DFT results

PBEsol gives FeRuGa (space group #6) (remark: doubtful: it relaxed to a cell whose proportions differ from the given one's by over 8%) a magnetic moment of 0.43 Bohr magnetons per atom. r2SCAN+rVV10 predicts that the (11-20) surface of Co3PdNi2 (space group P-6m2) (7.6 Å film) has a magnetic moment of 1.30 Bohr magnetons per atom. PBEsol gives a (100) slab of WFeIr2 (space group #139) (7.7 Å film) a magnetic moment of 0.49 Bohr magnetons per atom. LDA predicts that a two-dimensional structure of PtSnV2Se8 (space group #12) (2 layers) (remark: doubtful: the cells may differ in a second way, such as a distortion that only some of them made, so their differences needn't come from the stated change) has a magnetic moment of 0.16 Bohr magnetons per atom. r2SCAN predicts that a two-dimensional structure of VPt2SSe5 (space group #8) (2 layers) has a magnetic moment of 0.11 Bohr magnetons per atom. TM predicts that MnFeNiGa (space group #216) has a magnetic moment of 1.00 Bohr magnetons per atom. In the lab, it shows a saturation moment per atom of 0.8625 μB (5 K, SQUID magnetometry). HSE06 predicts that the (100) surface of KMoPO5Cl (space group P4/nmm) (6.4 Å film) has a magnetic moment of 0.11 Bohr magnetons per atom. PBEsol+U gives a (100) slab of VAlO3 (space group #11) (19.6 Å film) (remark: not the ground state) a magnetic moment of 0.40 Bohr magnetons per atom. vdW-DF-cx predicts that VSn2TaTe8 (space group P2/m) has a magnetic moment of 0.09 Bohr magnetons per atom. PBEsol+SOC predicts that UAsS (space group #129) (remark: doubtful: the cells may be in different spin or electronic states, so their differences needn't come from the stated change) has a magnetic moment of 0.45 Bohr magnetons per atom. Experimentally, it has a saturation moment per atom of 0.39 μB (4.2 K, spontaneous moment from easy-axis magnetisation). HSE06 gives CaMn2NP (space group Cmcm) a magnetic moment of 1.37 Bohr magnetons per atom. r2SCAN gives ordered MnCo2Si0.5Ge0.5 (space group #123) a magnetic moment of 1.25 Bohr magnetons per atom. PBEsol gives a (010) slab of Fe2HfSi2 (space group #57) (13.9 Å film) (remark: doubtful) a magnetic moment of 0.19 Bohr magnetons per atom. r2SCAN gives Rb2VCl3F (space group #71) (remark: not the ground state) a magnetic moment of 0.43 Bohr magnetons per atom. HSE06 predicts that a (001)-cut slab of Mn2Zn5 (about 10 Å thick ({11-23} on the underlying hexagonal axes)) (remark: not the ground state) has a magnetic moment of 1.16 Bohr magnetons per atom. PBEsol predicts that a (110) slab of L21 CeCu2In (7.0 Å film) has a magnetic moment of 0.16 Bohr magnetons per atom.